## Ti₃Hf₂C₂N₃ (space group #5), Ge_{C} (next to 2 Hf and 4 Ti), 1 out of 10
DFT-PBEsol results
substitutional energy: 3.83 eV

## Ag₂ZrCl₆(0001) slab (space group #148), t_film = 5.8 Å
DFT-r2SCAN results
EA: 4.51 eV

## NiSb₇Te₆ (space group #12), short dopant–dopant distance
DFT-r2SCAN results
calculated electronic gap between occupied and empty levels: 0.000 eV

## A15 Nb₃Te, P_{Te}, 1 out of 8
DFT-PBEsol results
substitutional energy: -0.94 eV

## BaNi₄O₈ (space group #166), W_{Ni} (site 1 of 2), W doping level: 6.25%
DFT-r2SCAN results
total spin magnetic moment of the cell: 10 μ_B
largest on-site spin moment: 1.006 μ_B

## ZrMoSi (space group Pnma), Au substituting for Mo, 25% Au
WC results
density of states within about 0.4 eV of the Fermi energy: 0.559 states/eV per atom

## Ga₂BAs₂Sb(100) slab (space group #44), t_film = 5.8 Å
DFT-HSE06 results
IP: 5.51 eV

## zinc-blende AlAs (space group F-43m), Sn substituting for Al, 1 in 16
DFT-PBEsol results
remark: doubtful: the moment doesn't fit the electron count, so bands are partly filled on this k-mesh
total spin magnetic moment of the cell: 0.702 μ_B
largest on-site spin moment: 0.095 μ_B

## Zr₃C₂(112̄0) slab (space group #166), t_film = 9.9 Å
v2-sregTM results
vacuum work function: 3.14 eV

## ordered Mg₀.₇₅Zn₀.₂₅O(010) slab (space group #8), t_film = 6.6 Å
DFT-HSE06 results
E_surf: 1.34 J m⁻²

## Hf2TiOs (space group P4/mmm)
SevenNet-l3i5 (machine-learned potential) results
volume: 18.4 Å^3/atom

## spinel magnesium orthogermanate, Cd_{Ge}, 1 out of 8
DFT-r2SCAN results
unit-cell edge length a: 8.317 Å
mean dopant–neighbour distance over the 4 closest atoms: 2.089 Å
lattice volume change on a per-atom basis: 2.526 %

## D019 WCo₃ (space group #194), Al_{Co}, 1 out of 18
BEEF-vdW results
density of states within about 0.4 eV of the Fermi energy: 0.863 states/eV per atom
near-EF spin polarization: -1.87 %
total spin magnetic moment of the cell: 2.321 μ_B
largest on-site spin moment: 0.319 μ_B

## Mg₅PdZn₂ (space group #69), Cu_{Pd}, 1 out of 4
DFT-PBEsol results
mean dopant–neighbour distance over the 10 closest atoms: 2.904 Å
lattice volume change on a per-atom basis: 0.226 %

## LiInSi₂O₆(001) slab (space group #15), t_film = 7.6 Å
vdW-DF-C09 results
EA: 4.61 eV

## KNaMoO₂F₄ (space group #129)
BLYP results
remark: doubtful: it includes the strain energy of another functional's geometry
enthalpy of formation: -2.61 eV atom⁻¹

## Ta5Co (space group C2/m), (100) surface, 9.6 Å film
HSE12s results
remark: doubtful: the cells may be in different spin or electronic states, so their differences needn't come from the stated change
density of states within about 0.2 eV of the Fermi energy: 0.632 states/eV per atom

## PdSi (palladium monosilicide) (space group #129)
DFT-HSE06 results
volume: 14.1 Å^3/atom
experimental value: PdSi (Pnma): volume = 14.51 Å³/atom (diffraction)

## Zr₂AuAg (space group #99)
DFT-r2SCAN results
density of states within about 0.4 eV of the Fermi energy: 0.507 states/eV per atom

## Ca₆S₂OCl₆ (space group #162)
r²SCAN+D3(BJ) results
enthalpy of formation: -2.72 eV atom⁻¹

## Si₃GeSn₂ (space group #156)
DFT-PBEsol results
density of states within about 0.4 eV of the Fermi energy: 0.194 states/eV per atom

## Ti5GeSi2 (space group Ama2), neutral Ge vacancy, 32-atom cell
DFT-r2SCAN results
average outward displacement of the defect's nearest neighbors: -0.022 Å
largest displacement of a host atom: 0.093 Å

## Au2Ag (space group Cmcm), (100) surface, 6.1 Å film
WC results
remark: doubtful: it includes the strain energy of another functional's geometry
E_surf: 1.34 J m⁻²

## InGaS₃ (space group #36), two-dimensional crystal, thickness of 2 layers
r²SCAN+D3(BJ) results
mean nearest-neighbour distance: 2.328 Å
thickness excluding van der Waals radii: 16.80 Å
mean interlayer distance: 9.655 Å